DFT results

Calculations on Bi3O4I in P4/mmm with BEEF-vdW yield a calculated bandgap energy of 1.3 eV. With M05-2X, we obtain for Zr4Fe2Pd2Bi3Sb in C2 (on the lattice of Zr4Fe2Ni2Bi3Sb) a calculated bandgap energy of 3.1 eV. With MS1, we obtain for YInOSe2 in P4/nmm a calculated bandgap energy of 1.2 eV. With r²SCAN+SOC, we obtain for Na2SICl3Br2 in Fmm2 a calculated bandgap energy of 1.3 eV. Calculations on In2GaAlP4 in Pmm2 (on the lattice of In2GaAlAs4) with ωB97X yield a calculated bandgap energy of 5.6 eV. As measured, unstrained Al0.25Ga0.25In0.5P (alloy, F-43m) has a band gap of 2.25 eV (disordered alloy, at direct-indirect crossover composition). Calculations on Ti2N2S in I4/mmm (on the lattice of Hf2N2S) with AM05 (remark: doubtful: the gap is so narrow that the bands may be crossed or inverted) yield a calculated bandgap energy of 0.1 eV. Calculations on Al7P2As2Sb3 in R3m with hybrid DFT (HSE06) yield a calculated bandgap energy of 1.1 eV. With HSE12s, we obtain for V2Co3Al in P4/mmm a calculated bandgap energy of 0.0 eV. Calculations on ScGa2AlN4 in P2/m with TASK yield a calculated bandgap energy of 2.8 eV. With r²SCAN0, we obtain for Li2ZnSc2Se4S in Cm a calculated bandgap energy of 4.3 eV. Calculations on cubic Si3N4 (+4.5% uniaxial strain along [111]) with DD-r²SCANH yield a calculated bandgap energy of 4.9 eV. In the lab, unstrained Si3N4 (cubic spinel, Fd-3m) shows a band gap of 4.8 eV (powder, soft X-ray absorption and emission spectroscopy). With DFT-PBEsol, we obtain for PdNi2Al in P4/mmm (at 7.5 GPa) a calculated bandgap energy of 0.0 eV. With AM05, we obtain for In5P4Sb in I-4m2 (remark: doubtful: the gap is so narrow that the bands may be crossed or inverted) a calculated bandgap energy of 0.1 eV. With DD-RSH-CAM, we obtain for CsNaC2 in Pmmn a calculated bandgap energy of 6.4 eV. With DFT (r2SCAN), we obtain for InGa2AlN2As2 in Pm (at 4 GPa) a calculated bandgap energy of 0.0 eV. Calculations on InAlPAs in Pmm2 (on the lattice of InGaPAs) with hybrid DFT (HSE06) yield a calculated bandgap energy of 1.8 eV.